First-principles data

Formula  Symmetry  System  Theory  Result  experimental value
cerium ruthenium boride CeRu4B4  No. 137  -  r2SCAN meta-GGA  total magnetic moment per atom 0.00 μ_B/atom  -
Sc-Co compound Sc2Co  No. 140  -  DFT (PBE)  volume per atom 18.6 A^3/atom  volume = 19.04 Å³/atom (diffraction)
magnesium chloride MgCl2  No. 64  -  vdW-DF-cx  enthalpy of formation -2.05 eV per atom  MgCl2 (R-3m): formation enthalpy = -641.83 kJ/mol (298 K)
Mo3LiNS5  No. 8  -  r²SCAN+rVV10  enthalpy of formation -0.98 eV per atom  -
Fe-Co-Pd compound Fe2CoPd  No. 166  -  r2SCAN meta-GGA  largest site-resolved magnetic moment 3.14 μB; μ0M 1.88 T; absolute value of the spin polarization at EF 73 %; energy of the lowest non-ferromagnetic order relative to the ferromagnetic state 59 meV per magnetic atom  -
thorium silicide ThSi2  No. 141  -  r2SCAN meta-GGA  bulk elastic modulus 111 GPa  -
HI  No. 15  -  r²SCAN+D4  total magnetic moment per atom 0.00 μ_B/atom  -
lithium iron hydride Li3FeH7  No. 1  -  r2SCAN meta-GGA  enthalpy of formation -0.26 eV per atom  -
potassium lanthanum fluoride KLaF4  No. 174  ion: F, by: vacancy  the learned potential PET-MAD (on structures that it relaxed and DFT didn't)  MLIP energy barrier for fluorine migration via the vacancy mechanism 0.32 eV; F vacancy migration barrier for 3D diffusion (machine-learning potential) 0.33 eV  -
SrMgZnP2  P3m1  -  LAK  volume per atom 22.2 A^3/atom  -
Lu2TeO6  No. 18  -  HSE06 hybrid DFT  calculated Eg (direct) 5.26 eV; mass per unit volume 8.00 g/cm3; energy relative to competing phases 20 meV atom⁻¹  -
Te  No. 221  -  DFT (PBE)  mass per unit volume 6.46 g/cm3; energy relative to competing phases 46 meV atom⁻¹; cohesion energy 2.37 eV per atom; density of states at the Fermi level 0.59 per eV per atom  Te (P3121): cohesive energy = 196.6 kJ/mol, or 2.038 eV per atom (sublimation enthalpy at 298 K); Te (hexagonal (trigonal symmetry), P3121): density = 6.24 g/cm³ (298 K)
cesium cadmium arsenide CsCdAs  No. 194  -  HSE06 hybrid DFT  calculated bandgap 0.55 eV  -
NiGaO5As  No. 15  -  HSE06 hybrid DFT  total magnetic moment per atom 0.00 μ_B/atom  -
Y-Mn-Ga compound YMnGa  No. 194  -  r2SCAN meta-GGA  mass per unit volume 5.65 g/cm3; energy relative to competing phases 47 meV atom⁻¹; cohesion energy 3.86 eV per atom; density of states at the Fermi level 0.31 per eV per atom  -
Al7CrO10(OH)4  P21  -  r²SCAN+U  volume per atom 7.7 A^3/atom  -
Cu2FeCrS4  I-42m  -  r2SCAN meta-GGA  enthalpy of formation -0.55 eV per atom  -
K-Zn-Bi compound K2ZnBi2  No. 72  -  r²SCAN+rVV10  total magnetic moment per atom 0.00 μ_B/atom  -
Lu2O2Se  No. 194  -  r2SCAN meta-GGA  volume per atom 16.2 A^3/atom  -
Ba-Mg-Bi compound Ba3Mg3Bi4  No. 220  -  r²SCAN+rVV10  mass per unit volume 6.53 g/cm3; energy relative to competing phases 187 meV atom⁻¹; cohesion energy 2.95 eV per atom  -
magnesium cobalt manganese fluoride MgCoMnF6  No. 65  -  r²SCAN+U  volume per atom 11.9 A^3/atom  -
Ti4Bi2NaKO12  No. 38  -  r2SCAN meta-GGA  volume per atom 12.8 A^3/atom  -
lithium nickel nitride Li3NiN  No. 221  -  DFT (PBEsol)  mass per unit volume 2.86 g/cm3; density of states at the Fermi level 0.66 per eV per atom  -
potassium palladium telluride K2PdTe2  No. 71  -  r2SCAN meta-GGA  mass per unit volume 4.45 g/cm3; energy relative to competing phases -32 meV atom⁻¹; cohesion energy 3.02 eV per atom  -